Simulation summary

r²SCAN run on Pr3Si2(2 2 1) slab in P4/mbm, tetragonal finished: surface energy per unit area = 1.09 J m⁻²
r²SCAN run on In3NbRh4 in Im-3m, cubic finished: formation energy from the elements = -0.44 eV atom⁻¹
r²SCAN run on AgAsTeO6 in P312 finished: magnetization M = 0.00 μB/atom
r²SCAN run on Ag2O9Ti4 in C2/m, monoclinic finished: mass per unit volume = 4.92 g cm⁻³, decomposition energy ΔE_d (compound minus competing phases) = 20 meV atom⁻¹, cohesive energy (E_coh) = 6.01 eV atom⁻¹
r²SCAN+rVV10 run on FeSe3Ta in P21/m, monoclinic finished: formation energy from the elements = -0.70 eV atom⁻¹
r²SCAN run on Ag8Ga7Mg16SbTe32(1 1 0) slab in I-42m, tetragonal finished: surface energy per unit area = 0.29 J m⁻²
r²SCAN run on YNiCuSi2 in I-4m2, (112) surface, no spin finished: surface energy per unit area = 1.66 J m⁻²
r²SCAN run on Pt3Sc5(0001) slab in P63/mcm, hexagonal finished: surface energy per unit area = 1.19 J m⁻²
r²SCAN run on AlPt6Sn(1 1 2) slab in P4/mmm, tetragonal finished: workfunction = 5.15 eV
r²SCAN run on NbCoSn in F-43m finished: formation energy from the elements = -0.30 eV atom⁻¹
r²SCAN+rVV10 run on Hf2N4Ti3 in P-3m1, trigonal finished: average volume per atom = 11.4 Å³/atom
r²SCAN run on LaCuZnP2 in P3m1 finished: modulus of rigidity (G) = 40 GPa, tensile modulus = 104 GPa
r²SCAN run on AlCa3Ga3 in Imm2, orthorhombic finished: mass per unit volume = 3.44 g cm⁻³, decomposition energy ΔE_d (compound minus competing phases) = 26 meV atom⁻¹, cohesive energy (E_coh) = 3.12 eV atom⁻¹, DOS at the Fermi level = 0.43 per eV per atom
r²SCAN run on GeNiO6Te(0001) slab in P312, trigonal finished: ionization energy = 6.83 eV
r²SCAN+rVV10 run on BaGa2Mg2N4 in P4/m, tetragonal finished: magnetization M = 0.00 μB/atom
r²SCAN run on AsNa3S3 in P213, cubic finished: average volume per atom = 22.0 Å³/atom; vs observed: volume = 22.45 Å³/atom (diffraction)